DFT results

hexagonal beta-CuCNS, +1% (101̄0) biaxial strain, out-of-plane dimension fixed | PBEsol (remark: without LO-TO splitting) | highest phonon wavenumber at q = 0 (without LO–TO splitting) 2152 1/cm; vs experiment: unstrained CuCNS (3-layer polytype, R3m): highest zone-centre phonon = 2173 cm⁻¹ (powder, Raman)
Hf2RuAu (space group Fm-3m), on the lattice of Hf2RuCu | HSE06 | N(E) within ~0.2 eV of EF 0.575 states/eV per atom | mean magnitude of the group velocity on the Fermi surface 5.397 10⁵ m/s
Mn₂LiIO₆ (space group R3) | r²SCAN+rVV10 | net magnetization 0.20 μB per atom
Ta4Te5Se3 (space group Cm) | optB86b-vdW (remark: doubtful: it includes the strain energy of another functional's geometry) | formation energy from the elements -0.48 eV/atom
TaAlPbSrO₆ (space group F4̄3m) | MACE-MPA-0 (machine-learned potential) | Debye temperature ΘD from the average sound velocity 478.1 K
L12 Pt3Ag (space group Pm-3m), +2.4% biaxial strain in the (001) plane, other dimensions held | SevenNet-l3i5 (machine-learned potential) | ΔE vs. the undeformed cell 21.56 meV/atom | mean in-plane stress σ∥ (positive = tensile) 8.274 GPa
SrBa₂H₃O₃Br₃ (space group R3), +2% axial strain along [112̄0] at fixed cross-section | PBEsol | ΔE vs. the undeformed cell 1.628 meV/atom | uniaxial stress σ (positive in tension) 1.258 GPa
Ti₂CSi (space group Imm2) | r2SCAN | V/N 12.3 Å³/atom